Computed values

crystal & space group & system & method & remark & result & measured \\
\hline
Sr2TaNO3 & Cmcm, orthorhombic & under biaxial strain of -1.2% in the (010) plane & r2SCAN meta-GGA & - & strain energy per atom 3.683 meV per atom; average in-plane normal stress (+ tensile, − compressive) -3.395 GPa & - \\
PbMg2CdZn2Se6 & Cm, monoclinic & - & r2SCAN meta-GGA & - & average high-frequency dielectric constant 6.193; polarization-averaged long-wavelength refractive index 2.489 & - \\
Cs2PbZn2Se4 & C2/m, monoclinic & - & GGA-PBEsol & - & cell volume per atom 29.7 Å³ per atom & - \\
Mn2B2Si & Cmmm, orthorhombic & under biaxial strain of -1.6% in the (001) plane & DFT-LDA & - & density of states N(E) averaged over approximately EF ± 0.2 eV 0.542 states/eV per atom & - \\
AgZn2GaSe4 & I-42m & +2.4% uniaxial strain along [110], other dimensions held & r2SCAN meta-GGA & - & strain energy per atom 4.221 meV per atom; σ_uniaxial (tensile > 0) 2.319 GPa & - \\
ordered CuIn0.5Al0.5Te0.5Se1.5 & P1, triclinic & - & MACE-MPA-0+D3(BJ) (machine-learned potential) & - & bulk elastic modulus 61 GPa & - \\
LaRuGeSi2 & Fmm2 & - & GGA-PBEsol & - & cell volume per atom 18.3 Å³ per atom & - \\
PtIn2 & I4/mcm, tetragonal & at the lattice parameters of RhIn2 & HSE06 hybrid DFT & - & calculated E_gap 0.00 eV & - \\
Na3HgF6 & R3, rhombohedral & - & r2SCAN meta-GGA & doubtful: the average over energy may be far from the value at the Fermi level itself, and can even change the other way & density of states N(E) averaged over approximately EF ± 0.2 eV 1.020 states/eV per atom & - \\
ordered In2.5Ga0.5S4 & I-4, tetragonal & +2% [110] uniaxial strain, lateral dimensions fixed & HSE06 hybrid DFT & - & calculated E_gap 0.00 eV & - \\
WO3 & P-421m, tetragonal & under biaxial strain of -0.75% in the (001) plane & HSE06 hybrid DFT & - & calculated smallest direct gap 2.338 eV & unstrained WO3 (P21/c): smallest direct gap 3.5 eV (direct optical gap, photoelectrochemical) \\
hexagonal MnPtGa & P63/mmc & - & DFT-LDA & - & density of states N(E) averaged over approximately EF ± 0.2 eV 0.692 states/eV per atom; electron spin polarization in an energy window around EF -35.02 %; maximum local spin moment 3.437 μ_B & - \\
TiRhZn & P-3m1 & - & MACE-MPA-0 (machine-learned potential) & - & formation energy per atom -0.58 eV per atom & - \\
PdGeSi & I4mm & - & HSE06 hybrid DFT & - & density of states N(E) averaged over approximately EF ± 0.2 eV 0.401 states/eV per atom; avg. Fermi velocity vF 9.233 10⁵ m/s & - \\
ZrAgGa & Amm2, orthorhombic & - & HSE06 hybrid DFT & - & cell volume per atom 18.3 Å³ per atom & - \\
rhombohedral perovskite LaAlO3 & - & uniaxial strain ∥ [0001]: -1.6% & PET-OMAD-S (machine-learned potential) & - & strain energy per atom 3.529 meV per atom; σ_uniaxial (tensile > 0) -6.564 GPa & - \\
KRb3Sr4Bi4 & I4mm & +2.4% biaxial strain in the (001) plane & HSE06 hybrid DFT & - & calculated smallest direct gap 1.253 eV; strain energy per atom 3.404 meV per atom; average in-plane normal stress (+ tensile, − compressive) 0.454 GPa & - \\
ordered In0.25Al0.75Sb & P-43m, cubic & pressure: 2 GPa & DFT-LDA & - & cell volume per atom 29.0 Å³ per atom & - \\
AuCrS2 & R-3m, rhombohedral & under biaxial strain of -2% in the (10-10) plane & r²SCAN50 & - & cell volume per atom 18.9 Å³ per atom & unstrained AuCrS2 (R3m): volume 18.78 Å³/atom (diffraction) \\
MgTiIrRh & F-43m, cubic & - & GGA-PBEsol & - & bulk elastic modulus 197 GPa & - \\
SrMg2N2 & P-3m1 & -1.5% uniaxial strain along [1-100] & r2SCAN meta-GGA & - & mean strain normal to the load axis 0.332 % & - \\
AgIn5 & P4/mmm & - & HSE06 hybrid DFT & - & lowest zone-center optical phonon frequency (negative if imaginary) 15.45 cm-1 & - \\
zinc-blende MgTe & - & uniaxial strain ∥ [001]: -1.2% & WC & - & calculated E_gap 2.27 eV & unstrained MgTe (F-43m): band gap 3.5 eV (quoted in the Experimental column of Table 1) \\
CaCrMnP2 & I-4m2, tetragonal & under biaxial strain of -3% in the (100) plane & GGA-PBEsol & - & density of states N(E) averaged over approximately EF ± 0.2 eV 0.567 states/eV per atom; electron spin polarization in an energy window around EF 2.96 %; maximum local spin moment 1.564 μ_B; strain energy per atom 16.62 meV per atom; average in-plane normal stress (+ tensile, − compressive) -6.502 GPa & - \\